FeMn2Sn (F-43m) | hybrid DFT (HSE06) | V/N 17.1 Å3/atom
Ti2NiAg (Fm-3m) | PET-OMat-S (machine-learned potential) | formation energy per atom -0.02 eV atom⁻¹
Ni2Ti (Fd-3m), under uniaxial strain of -0.8% in the [001] direction | hybrid DFT (HSE06) (remark: without LO-TO splitting) | highest optical phonon frequency at Γ 420 cm-1
AlNiTa4 (I422) | LDA (VWN) | DOS near EF (about ±0.2 eV) 0.987 states/eV per atom
Br3FI4 (Imm2) | rVV10 | formation energy per atom -0.65 eV atom⁻¹
AuCu7 (Fm-3m) | DFT (PBEsol) (remark: without LO-TO splitting) | highest optical phonon frequency at Γ 261 cm-1
Ga2MnSn6 (P-62m) | DFT-LDA (remark: not the ground state) | DOS near EF (about ±0.2 eV) 0.621 states/eV per atom | largest atomic spin magnetic moment 2.603 μB
Al4Se3Sr2Te5 (P1) | DFT (PBEsol) | effective mass of electrons 0.39 m0
Ca4ClIN2 (P-6m2) | DFT (r2SCAN) | softest optical mode frequency at q = 0 (negative if unstable) 63.42 cm-1
β-tungsten, (001)-plane biaxial strain: -1.5% | DFT (PBEsol) | V/N 15.6 Å3/atom [experiment: unstrained W (Pm-3n): volume = 16.42 Å³/atom (diffraction)]
B1 vanadium carbide, shear strain of +3.38% between the [110] and [001] directions | DFT (r2SCAN) | softest optical mode frequency at q = 0 (negative if unstable) 531.2 cm-1
MgBi2O6 (P-31m) | DFT (r2SCAN) | formation energy per atom -1.28 eV atom⁻¹
Al2BiSbSc2 (I4mm) | DFT (PBEsol) | V/N 21.8 Å3/atom
Ag2Al (Cmcm) | PBEsol+D3(BJ) | theoretical energy gap 0.00 eV
Mo2PtS6 (C2/m) | r2SCAN+rVV10 (remark: without LO-TO splitting) | highest optical phonon frequency at Γ 447 cm-1
B19 MoPt, shear strain of +3.6% between the [010] and [001] directions | MEAM (force field) (remark: without LO-TO splitting) | highest optical phonon frequency at Γ 337 cm-1